Compound, Symmetry, System, Theory, Remark, Result, measured
ScAsS, "Pnma, orthorhombic", temperature: 300, r2SCAN, -, "maximum directional lattice thermal conductivity at 300 K from the Boltzmann transport equation with r2SCAN 7.71 W m-1 K-1; direction-averaged phonon thermal conductivity of the isotopically pure crystal at 300 K from the Boltzmann transport equation with r2SCAN 4.61 W m-1 K-1; four-phonon scattering rate of heat-carrying phonons normalized to their total rate at 300 K (Boltzmann equation, r2SCAN functional) 5.7 %; phonon mean free path at 50% cumulative lattice thermal conductivity at 300 K (BTE, r2SCAN) 11.0 nm; κ_L along a at 300 K (BTE, r2SCAN) 4.09 W m-1 K-1; BTE-calculated b-direction phonon thermal conductivity κ_ph at 300 K in r2SCAN 7.71 W m-1 K-1", -
BaAg2SnS4, "I222, orthorhombic", -, "r2SCAN, on the structure from r2SCANh", -, high-frequency dielectric constant calculated with r2SCAN 5.93, -
Sb2O(SO4)2, P41212, -, HSE06, -, cell volume per atom 15.9 Å³ per atom, volume 14.23 Å³/atom (diffraction)
LaTlSn2, "P4/mmm, tetragonal", -, "r2SCAN+rVV10, from the optical spectrum", -, ħω_p (Drude) 5.41 eV, -
Ag2S, "Cmcm, orthorhombic", -, HSEsol, -, net spin moment 0.00 Bohr magnetons per atom, -
Ga2AlTe3, "C2/m, monoclinic", -, r2SCAN, -, computed smallest direct gap 1.67 eV, -
Cu2HgSiTe2Se2, "Fmm2, orthorhombic", (113) facet, r2SCAN+rVV10, -, surface energy σ 0.48 J/m2, -
PbZn2SiN4, Pmn21, temperature: 300, "Boltzmann equation in PET-MAD, on a structure that the potential relaxed and DFT didn't", -, "MLIP-BTE ⟨κ_lat⟩ at 300 K 23.52 W m-1 K-1; lattice thermal conductivity along the most conductive direction at 300 K from the Boltzmann transport equation with a machine-learned potential 25.31 W m-1 K-1; lowest directional lattice thermal conductivity at 300 K from the Boltzmann transport equation with a machine-learning interatomic potential 21.28 W m-1 K-1; lattice thermal conductivity anisotropy ratio κ_max/κ_min at 300 K (BTE, machine-learned potential) 1.19; κ_L,avg (300 K, isotopically pure, BTE, MLIP) 24.06 W m-1 K-1; mean frequency-normalised phonon linewidth at 300 K from MLIP-based Boltzmann transport 0.84 %", -
CdSnF6, R-3, temperature: 300, "Boltzmann equation in PET-MAD, on a structure that the potential relaxed and DFT didn't", -, "relative coherence contribution to the lattice thermal conductivity at 300 K (BTE, machine-learned potential) 12.67 %; four-phonon scattering fraction for heat-carrying phonons at 300 K (BTE, MLIP) 20.9 %; phonon MFP at 50% of cumulative κ_L at 300 K from the Boltzmann transport equation with an MLIP 11.1 nm; κ_lat (a axis, 300 K, MLIP-BTE) 2.12 W m-1 K-1; b-axis lattice thermal conductivity at 300 K (machine-learned interatomic potential, phonon BTE) 2.12 W m-1 K-1; MLIP-based BTE lattice thermal conductivity along c at 300 K 2.98 W m-1 K-1", -
CuMg2InS4, "I-42m, tetragonal", (101) facet, r2SCAN+rVV10, -, surface energy σ 0.79 J/m2, -
Ge3Si13, "P1, triclinic", -, "r2SCAN, quasi-harmonic to first order", -, α_V/3 at 300 K (r2SCAN) 3.5 10⁻⁶/K; r2SCAN average linear TEC in the range 300–1000 K 4.5 10⁻⁶/K; r2SCAN-calculated mean Grüneisen constant at 300 K 0.59; r2SCAN thermal pressure coefficient at 300 K 0.96 MPa/K, -
BiCuTe2, P3m1, temperature: 300, r2SCAN, -, "κ_L,c(300 K) from DFT (r2SCAN) + phonon BTE 0.96 W m-1 K-1", -
LiSr3Tl, "Cmcm, orthorhombic", -, r2SCAN+rVV10, -, net spin moment 0.01 Bohr magnetons per atom, -
CuAu-type InGaAs2, -, (001) facet, r2SCAN, -, surface energy σ 0.77 J/m2, -
IrAsS, "Pca21, orthorhombic", -, r2SCAN, -, maximum directional lattice thermal conductivity at 300 K from the Boltzmann transport equation with r2SCAN 36.45 W m-1 K-1, -
Al2GeSe, "P-4m2, tetragonal", temperature: 300, Boltzmann equation in r2SCAN, -, orientation-averaged phonon thermal conductivity at 300 K from r²SCAN Boltzmann transport calculations 22.80 W m-1 K-1; smallest principal value of the lattice thermal conductivity tensor at 300 K calculated with the r²SCAN functional 21.35 W m-1 K-1; lattice thermal conductivity anisotropy κ_max/κ_min at 300 K (r2SCAN) 1.1; mean fractional phonon linewidth ⟨Γ/ω⟩ at T = 300 K from r²SCAN 0.9 %; wave-like tunneling fraction of the lattice thermal conductivity at 300 K from the Boltzmann transport equation with r2SCAN 0.24 %, -
Ca3AlAs3, "Pnma, orthorhombic", -, r2SCAN, -, density 3.60 g/cm3; energy relative to the most stable decomposition products -32 meV atom⁻¹; atomisation energy per atom 3.91 eV atom⁻¹, -
Li3Mg4Ni, "P4/mmm, tetragonal", "(210) facet, no spin", r2SCAN, -, surface energy σ 0.78 J/m2, -
La3In4Ge, I4/mcm, -, r2SCAN+rVV10, -, density 6.98 g/cm3; energy relative to the most stable decomposition products 12 meV atom⁻¹; atomisation energy per atom 4.16 eV atom⁻¹; total DOS at the Fermi energy 0.70 per eV per atom, -
Al2AsP, "R3m, rhombohedral", -, r2SCAN, -, bulk modulus B_0 83 GPa, -
Sb4Te3, R-3m, (10-14) surface, r2SCAN+rVV10, -, surface energy σ 0.46 J/m2, -
PrCoGe3, I4mm, -, r2SCAN, -, "intraband plasma energy at the r2SCAN level 3.52 eV; electrical resistivity of a square nanowire 8 nm wide at 300 K (r2SCAN) 48.4 micro-ohm cm; phonon-limited electrical resistivity at 77 K from the Ziman formula 4.46 micro-ohm cm; τ_Drude (300 K, r2SCAN) 13.8 fs; phonon-limited (1/ρ)(dρ/dT) at T = 300 K from r2SCAN 0.363 % per K; maximum-to-minimum directional resistivity ratio from the r²SCAN functional 1.05", -
rock-salt BaTe, -, -, r2SCAN+rVV10, -, bulk modulus B_0 32 GPa, bulk modulus 35.8 GPa
Ca2FePtO6, "P21/c, monoclinic", -, r2SCAN+U, -, net spin moment 0.00 Bohr magnetons per atom, -
La3BiS6, R-3, -, r2SCAN, -, "κ_L along a at 300 K (BTE, r2SCAN) 2.69 W m-1 K-1; BTE-calculated b-direction phonon thermal conductivity κ_ph at 300 K in r2SCAN 2.69 W m-1 K-1; κ_L,c(300 K) from DFT (r2SCAN) + phonon BTE 2.40 W m-1 K-1; phonon mean free path at 50% cumulative lattice thermal conductivity at 300 K (BTE, r2SCAN) 73.2 nm; direction-averaged phonon thermal conductivity of the isotopically pure crystal at 300 K from the Boltzmann transport equation with r2SCAN 2.59 W m-1 K-1; four-phonon scattering rate of heat-carrying phonons normalized to their total rate at 300 K (Boltzmann equation, r2SCAN functional) 5.3 %", -
Bi2W3O12, P21/c, -, HSE06, without LO-TO splitting, maximum zone-center phonon frequency (no LO-TO splitting) 1002 cm^-1, -
Ba2CuUO6, "I4/m, tetragonal", (101) facet, r2SCAN, may be polar, surface energy σ 1.01 J/m2, -
Ac4P3S, Cmmm, -, r2SCAN+rVV10, -, "signed spin polarisation of the current (majority +, minority −) 0.00 %; r.m.s. velocity on the Fermi surface 7.35 10⁵ m/s; smallest principal value of the plasma frequency tensor 3.33 eV; ρ_0λ 32.2 10⁻¹⁶ Ω m²; ρ_0λ along the optimal transport axis 31.5 10⁻¹⁶ Ω m²; highest ρλ among the transport axes 33.4 10⁻¹⁶ Ω m²", -
Zn4OS3, "P-43m, cubic", -, a thermal average over PBEsol's bands (fitted to HSE06's), -, electron conductivity mass m*_c from the HSE06 band structure 0.231 m_0, -
ScTiAs, "P4/nmm, tetragonal", -, PBEsol, -, bulk modulus B_0 118 GPa, -
α-quartz-type GaAsO4, -, -, r2SCANh, -, cell volume per atom 13.7 Å³ per atom, "volume 13.63 Å³/atom (293 K, diffraction)"
KGeON, "Pca21, orthorhombic", -, HSE06, -, computed smallest direct gap 4.47 eV; computed band-gap energy (incl. SOC) 4.47 eV, -